| Compound | Space group | Method | Result | lab value |
|---|---|---|---|---|
| Ba2TbNbO6 | I4/m | r²SCAN+D3 | average volume per atom 15.1 Å³ per atom | volume = 15.19 Å³/atom (diffraction) |
| clinopyroxene CaMgSi2O6 | - | GGA-PBEsol | average volume per atom 11.0 Å³ per atom | volume = 10.96 Å³/atom (297 K, diffraction) |
| perovskite DyFeO3 | - | r²SCAN+rVV10 | average volume per atom 11.1 Å³ per atom | volume = 11.31 Å³/atom (293 K, diffraction) |
| TaCl3 | C2/m | r²SCAN | enthalpy of formation -1.43 eV per atom | TaCl3 (phase not stated): formation enthalpy = -130.5 kcal/mol (298 K) |
| Mn3O4 | I41/amd | GGA-PBE | average volume per atom 11.3 Å³ per atom | volume = 11.16 Å³/atom (diffraction) |
| rock-salt GdN | - | optB86b-vdW | cell length a 4.957 Å | a = 4.98 Å (rocksalt) |
| spinel MnV2O4 | - | revPBE | enthalpy of formation -1.92 eV per atom | - |
| EuBiW2O9 | Pnma | B3LYP | cell length a 32.794 Å; unit cell dimension b 5.733 Å; c-axis lattice parameter 4.034 Å | a = 32.295, b = 5.652, c = 3.985 Å (293 K, diffraction, on the paper's own axes) |